DFT results

We ran DFT-PBE on tetragonal manganese chromium oxide (MnCrO2) [I4_1/amd, No. 141] and found that its volume is 12 Å³ per atom.
When In2MnFeO6 [P-6m2] is calculated with DFT (LDA), the calculated electronic band gap is 0.0 eV.
We ran DFT-PBE on rhombohedral scandium indium oxide (ScIn3O6) [R3, No. 146] (+0.8% (0001) biaxial strain) and found that its calculated electronic band gap is 2.0 eV.
When graphite (C) [P63/mmc] is calculated with DFT-PBEsol (remark: doubtful: it includes the strain energy of another functional's geometry), the ΔE relative to R-3m (form 1) is -1.89 meV/atom.
We ran DFT (LDA) on cubic LiRhSc2 intermetallic [Fm-3m, No. 225] and found that its softest optical mode frequency at q = 0 (negative if unstable) is 163.0 cm-1.
When rhombohedral tantalum niobium nitride (Ta2NbN3) [R32, No. 155] (+1.6% (10-10) biaxial strain) is calculated with DFT (r2SCAN), the calculated electronic band gap is 0.0 eV.
When hexagonal In1 Si1 [P6_3mc, No. 186] is calculated with DFT (LDA), the volume is 25 Å³ per atom.
We ran DFT (r2SCAN) on tetragonal yttrium scandium nitride (YScN2) [I4_1/amd, No. 141] and found that its volume is 13 Å³ per atom.
In the lab, unstrained PbSe (NaCl type, Fm-3m) shows a zone-centre TO phonon of 44 cm⁻¹ (77 K). When rocksalt PbSe [Fm-3m, No. 225] (+1% (111) biaxial strain) is calculated with PET-OMAD-S (machine-learned potential) (remark: without LO-TO splitting), the highest Γ-point phonon frequency is 52 cm-1.
We ran HSE03 on a sheet of HfSnS2Se2 and found that its calculated E_g^dir is 1.509 eV.
We ran GW (G₀W₀@PBE) on 2H-WTe2 [P6_3/mmc, No. 194] and found that its calculated E_g^dir is 1.302 eV.
When cubic cobalt indium nitride (Co3InN) [Pm-3m, No. 221] (spin polarization neglected) is calculated with DFT-PBEsol, the average DOS within approximately ±0.4 eV of the Fermi level is 1.180 states/eV per atom and the total energy with respect to the ferromagnetically initialised solution is 42.32 meV per Co atom.
When SiC (P3m1) is measured, the volume is 10.34 Å³/atom (diffraction). We ran DFT-PBEsol on 15R-SiC and found that its volume is 11 Å³ per atom.
We ran WC on tetragonal Ca4ZnBi intermetallic [P4mm, No. 99] (remark: doubtful) and found that its average DOS within approximately ±0.2 eV of the Fermi level is 0.550 states/eV per atom.
We ran DFT (r2SCAN) on tetragonal indium nickel fluoride (In2NiF4) [I4/mmm, No. 139] (remark: not the ground state) and found that its magnetic moment is 0.3 μB/atom.
We ran MACE-MPA-0+D3(BJ) (machine-learned potential) on Ti2N2ClBr [Pmm2] (+1.5% biaxial strain in the (001) plane, other dimensions held) and found that its strain energy is 5.287 meV/atom and its ⟨σ_∥⟩ (tension positive) is 3.182 GPa.
When orthorhombic Cd1 S1 Se1 Zn1 [Pmm2, No. 25] is calculated with DFT-PBEsol, the volume is 23 Å³ per atom.
When tetragonal Fe3Co2Ni7 intermetallic [P-4m2, No. 115] (-2.4% (001) biaxial strain) is calculated with SevenNet-0 (machine-learned potential), the volume is 11 Å³ per atom.
We ran DFT-PBE on wurtzite HgS (keeping the CdS lattice) and found that its softest optical mode frequency at q = 0 (negative if unstable) is 21.55 cm-1.
When rhombohedral Co3 Ge1 Ru1 Si3 [R3, No. 146] is calculated with MACE-MPA-0 (machine-learned potential), the E_form is -0.5 eV atom⁻¹.
We ran rev-vdW-DF2 on tetragonal Cl1 Hg2 I1 [I4mm, No. 107] and found that its calculated E_g^dir is 2.167 eV.
When CoMg5O6 [P3m1] is calculated with CHGNet 0.3.0 (machine-learned potential), the K_0 is 100 GPa.
We ran PET-OMat-S (machine-learned potential) on tetragonal lanthanum cobalt silver silicide (LaCoAgSi2) [I-4m2, No. 119] and found that its isotropic shear modulus μ (Hill approximation) is 55.82 GPa, its E_VRH is 141.9 GPa, its elastic modulus C11 is 162.8 GPa, its elastic modulus C12 is 64.76 GPa, its elastic modulus C13 is 80.11 GPa and its elastic modulus C33 is 155.2 GPa.
When monoclinic B3 Ca4 Gd1 O10 [Cm, No. 8] is calculated with PBE+U, the E_form is -3.4 eV atom⁻¹.
When Fe8PtNi3 [P-3m1] (+1.5% uniaxial strain along [0001]) is calculated with DFT-PBEsol, the magnetic moment is 1.9 μB/atom.
We ran GFN1-xTB (tight binding) on NbWMo2S8 [Pmm2] (-3% uniaxial strain along [010], other dimensions held) and found that its average DOS within approximately ±0.4 eV of the Fermi level is 0.321 states/eV per atom, its strain energy is 5.079 meV/atom and its uniaxial stress (tension positive) is -3.411 GPa.
We ran DFT-PBE on trigonal Hg1 Mg3 S2 Se2 [P3m1, No. 156] and found that its volume is 26 Å³ per atom.
When monoclinic tantalum niobium oxide (TaNbO5) [Pm, No. 6] (-1% uniaxial strain parallel to [100]) is calculated with DFT-PBEsol, the calculated electronic band gap is 1.7 eV.
Experimentally, GaAs (F-43m) has a Poisson's ratio of 0.24, a Knoop hardness of 750 kgf/mm² (50 g load), a longitudinal speed of sound of 5.09 km/s (298 K), a transverse speed of sound of 3.35 km/s (single crystal, 300 K, piezoelectrically active shear mode) and a Debye temperature of 344 K (cubic). We ran DFT-PBEsol on gallium arsenide (GaAs) and found that its ν (Hill average) is 0.242, its Vickers hardness H_V from an empirical formula is 6.522 GPa, its longitudinal wave velocity of the polycrystalline aggregate is 4.899 km s⁻¹, its isotropic aggregate V_S is 2.857 km s⁻¹ and its Debye temperature derived from elastic moduli is 333.2 K.
We ran DFT-PBEsol on orthorhombic titanium tantalum niobium nitride (TiTaNbN3) [Imm2, No. 44] (+3.6% (010) biaxial strain) and found that its average DOS within approximately ±0.2 eV of the Fermi level is 0.403 states/eV per atom, its strain energy is 52.27 meV/atom and its ⟨σ_∥⟩ (tension positive) is 20.37 GPa.
When tetragonal hafnium zirconium oxide (Hf3ZrO8) [I-42m, No. 121] is calculated with DFT-PBEsol, the volume is 11 Å³ per atom.
When cubic TaMg intermetallic [Pm-3m, No. 221] is calculated with DFT-PBEsol (remark: doubtful: the cell is unstable against strain in DFT), the elastic modulus C11 is 72.09 GPa, the elastic modulus C12 is 133.1 GPa and the elastic modulus C44 is 88.87 GPa.